{"formula": "SiSbSe3", "sg": "R-3", "xc": "HSE06+D3(BJ)", "formation energy per atom [eV/atom]": -0.4}
{"formula": "triclinic Bi3SbSe8", "sg": "P1, triclinic", "xc": "LDA", "remark": "doubtful: it includes the strain energy of another functional's geometry", "formation energy per atom [eV/atom]": -0.2}
{"formula": "monoclinic Cd4S3SeTe2Zn2", "sg": "Cm, monoclinic", "xc": "MACE-MPA-0 (machine-learned potential)", "formation energy per atom [eV/atom]": -0.5}
{"formula": "Ta2Mo3S5Se5", "sg": "Cm", "xc": "HSE06+D3(BJ)", "remark": "doubtful: it includes the strain energy of another functional's geometry", "formation energy per atom [eV/atom]": -1.0}
{"formula": "monoclinic La2LuO6Y", "sg": "P21/c, monoclinic", "xc": "HSE06", "formation energy per atom [eV/atom]": -3.6}
{"formula": "orthorhombic Co2Rh3Ru2Ti", "sg": "Pmm2, orthorhombic", "xc": "MS0", "remark": "doubtful: it includes the strain energy of another functional's geometry", "formation energy per atom [eV/atom]": -0.1}
{"formula": "tetragonal CuRu4Ti5", "sg": "P4/m, tetragonal", "xc": "HSE06", "remark": "doubtful: it includes the strain energy of another functional's geometry", "formation energy per atom [eV/atom]": -0.8}
{"formula": "trigonal BaO6PtTe", "sg": "P312, trigonal", "xc": "r2SCAN", "formation energy per atom [eV/atom]": -1.6}
{"formula": "Sc2BiSbTe6", "sg": "Cm", "xc": "rev-vdW-DF2", "formation energy per atom [eV/atom]": -0.7}
{"formula": "monoclinic Ag4Bi4CaPb3", "sg": "Cm, monoclinic", "xc": "PBEsol", "formation energy per atom [eV/atom]": -0.1}
{"formula": "monoclinic Fe7Ga3", "sg": "C2/m, monoclinic", "xc": "BEEF-vdW", "remark": "doubtful: it includes the strain energy of another functional's geometry", "formation energy per atom [eV/atom]": -0.1}
{"formula": "orthorhombic ZnTe (zinc telluride)", "sg": "Pmmn, orthorhombic", "observed": "ZnTe (F-43m): formation enthalpy = -119 kJ/mol, or -0.618 eV per atom (at 298 K)", "xc": "MACE-MPA-0+D3(BJ) (machine-learned potential)", "formation energy per atom [eV/atom]": -0.3}
{"formula": "rhombohedral LaO6Sc3", "sg": "R3, rhombohedral", "xc": "MACE-MPA-0 (machine-learned potential)", "formation energy per atom [eV/atom]": -3.6}
{"formula": "hexagonal CNbRuZr", "sg": "P-6m2, hexagonal", "xc": "PBEsol", "formation energy per atom [eV/atom]": -0.4}
{"formula": "triclinic Au2In3PdSn", "sg": "P-1, triclinic", "xc": "PET-OMAD-S (machine-learned potential)", "formation energy per atom [eV/atom]": -0.3}
{"formula": "monoclinic Hf2S8TaZr", "sg": "C2/m, monoclinic", "case": "nanosheet, layer count 1", "xc": "rVV10", "formation energy per atom [eV/atom]": -1.4}
{"formula": "tetragonal AgCu2Mg", "sg": "I4/mmm, tetragonal", "xc": "LDA", "remark": "doubtful: it includes the strain energy of another functional's geometry", "formation energy per atom [eV/atom]": 0.0}
{"formula": "trigonal KRhTe2", "sg": "P-3m1, trigonal", "xc": "HSE06", "remark": "doubtful: it includes the strain energy of another functional's geometry", "formation energy per atom [eV/atom]": -0.8}
{"formula": "rhombohedral CuLaRhZn", "sg": "R3m, rhombohedral", "xc": "r2SCAN+SOC", "remark": "doubtful: it includes the strain energy of another functional's geometry", "formation energy per atom [eV/atom]": -0.5}
{"formula": "orthorhombic N2O6SbSr4Ta", "sg": "Amm2, orthorhombic", "xc": "MACE-MPA-0 (machine-learned potential)", "formation energy per atom [eV/atom]": -2.3}
{"formula": "monoclinic IrLa3Pt2", "sg": "C2/m, monoclinic", "xc": "PET-MAD-S 1.6 (machine-learned potential)", "formation energy per atom [eV/atom]": -1.1}
{"formula": "monoclinic Ga5InSr2Zn2", "sg": "C2, monoclinic", "xc": "PBEsol", "formation energy per atom [eV/atom]": -0.4}
{"formula": "rhombohedral CdHgO2", "sg": "R-3m, rhombohedral", "xc": "r2SCAN", "formation energy per atom [eV/atom]": -0.8}
{"formula": "hexagonal As3Ba5", "sg": "P63/mcm, hexagonal", "xc": "PET-MAD-S 1.6 (machine-learned potential)", "formation energy per atom [eV/atom]": -1.3}
{"formula": "monoclinic BaCa4P4Sr", "sg": "C2/m, monoclinic", "xc": "r2SCAN", "formation energy per atom [eV/atom]": -1.3}
{"formula": "YPt3As", "sg": "I4mm", "xc": "MS-B86bl", "remark": "doubtful: it includes the strain energy of another functional's geometry", "formation energy per atom [eV/atom]": -0.9}
{"formula": "Hf2TiZrO8", "sg": "I-4", "xc": "MACE-MPA-0 (machine-learned potential)", "formation energy per atom [eV/atom]": -3.5}
{"formula": "monoclinic CuIrS3", "sg": "C2/m, monoclinic", "xc": "PBEsol", "formation energy per atom [eV/atom]": -0.3}
{"formula": "Cd2SnSe2S2", "sg": "P1", "xc": "r2SCAN", "formation energy per atom [eV/atom]": -0.6}
{"formula": "monoclinic Hg4SSeTe8Zn6", "sg": "Cm, monoclinic", "xc": "mBEEF", "remark": "doubtful: it includes the strain energy of another functional's geometry", "formation energy per atom [eV/atom]": -0.4}
{"formula": "orthorhombic SrZrSe3 (strontium zirconium selenide)", "sg": "Pnma, orthorhombic", "xc": "LDA", "remark": "doubtful: it includes the strain energy of another functional's geometry", "formation energy per atom [eV/atom]": -1.6}
{"formula": "cubic GeNiRh2", "sg": "Fm-3m, cubic", "xc": "MACE-MPA-0 (machine-learned potential)", "formation energy per atom [eV/atom]": -0.3}